DFT results

trigonal HgCd2STe2 (space group P3m1, #156) by GGA-PBEsol => volume per atom 30.9 Å³ per atom
TiNbGe2 (space group Amm2) by LDA => volume per atom 16.0 Å³ per atom
chalcopyrite LiInTe2 (space group I-42d), +1.5% biaxial strain in the (001) plane by SevenNet-l3i5 (machine-learned potential) => volume per atom 34.5 Å³ per atom
rhombohedral Sn2Si2CGe3 (space group R3m, #160), -3% biaxial strain parallel to (0001) by GGA-PBEsol => volume per atom 20.5 Å³ per atom
tetragonal lithium hexafluoromanganate(IV) (space group P4_2/mnm, #136) by GGA-PBEsol => volume per atom 10.2 Å³ per atom [observed: Li2MnF6 (P-3m1): volume 10.44 Å³/atom (diffraction)]
trigonal In4Al2PSb5 (space group P3m1, #156) by r²SCAN => volume per atom 31.6 Å³ per atom
monoclinic CoFe (space group C2/m, #12), ε_[010] = +1.5%, uniaxial by EAM (force field) => volume per atom 11.4 Å³ per atom [observed: unstrained CoFe (Pm-3m): volume 11.66 Å³/atom (diffraction)]
trigonal BiInGa2O6 (space group P-3m1, #164) by GGA-PBEsol => volume per atom 12.5 Å³ per atom
GaS (space group P-6m2) by PBE+D3(BJ) => volume per atom 21.7 Å³ per atom [observed: GaS (P63/mmc): volume 21.57 Å³/atom (diffraction)]
CdMg2Bi2 (space group P-3m1) by GGA-PBEsol => volume per atom 28.2 Å³ per atom
tetragonal Sr2NbWO6 (space group P4/m, #83), external pressure of 12 GPa by r²SCAN => volume per atom 12.2 Å³ per atom
trigonal ordered Hf0.8Zr0.2S0.4Se1.6 (space group P-3m1, #164) by PBE+D3(BJ) => volume per atom 23.7 Å³ per atom
tetragonal CsSnCl2Br (space group P4/mmm, #123), +1% biaxial strain parallel to (001) by PET-OMAD-S (machine-learned potential) => volume per atom 35.6 Å³ per atom
delafossite copper tantalum nitride by GGA-PBE => volume per atom 12.6 Å³ per atom [observed: volume 12.38 Å³/atom (293 K, diffraction)]
L21 LuAu2In by GGA-PBE => volume per atom 20.8 Å³ per atom [observed: volume 19.84 Å³/atom (diffraction)]
Ga5P2Bi3 (space group Imm2) by GGA-PBE => volume per atom 27.8 Å³ per atom
CsCl-type TmCd (space group Pm-3m, #221) by LDA => volume per atom 24.0 Å³ per atom [observed: volume 24.21 Å³/atom (diffraction)]
rutile magnesium difluoride by GGA-PBE => volume per atom 11.4 Å³ per atom [observed: volume 10.87 Å³/atom (diffraction)]
monoclinic Hf3TaTi2N6 (space group C2/m, #12), -3% biaxial strain parallel to (001) by PET-OMAD-S (machine-learned potential) => volume per atom 10.2 Å³ per atom
B-diniobium pentoxide, ε_[010] = -1%, uniaxial by GGA-PBE => volume per atom 12.4 Å³ per atom [observed: unstrained Nb2O5 (C2/c): volume 11.91 Å³/atom (diffraction)]
monoclinic GeSiCSn (space group Cm, #8) by GGA-PBEsol => volume per atom 17.9 Å³ per atom
rhombohedral zinc germanium dinitride (space group R3m, #160), external pressure of 2.5 GPa by PET-OMat-S (machine-learned potential) => volume per atom 11.7 Å³ per atom [observed: ZnGeN2 (Pna21) at ambient pressure: volume 11.40 Å³/atom (diffraction)]
trigonal platinum disulphide (space group P-3m1, #164) by optB88-vdW => volume per atom 18.8 Å³ per atom [observed: volume 18.26 Å³/atom (diffraction)]
monoclinic ZrWN (space group Cm, #8) by GGA-PBEsol => volume per atom 13.5 Å³ per atom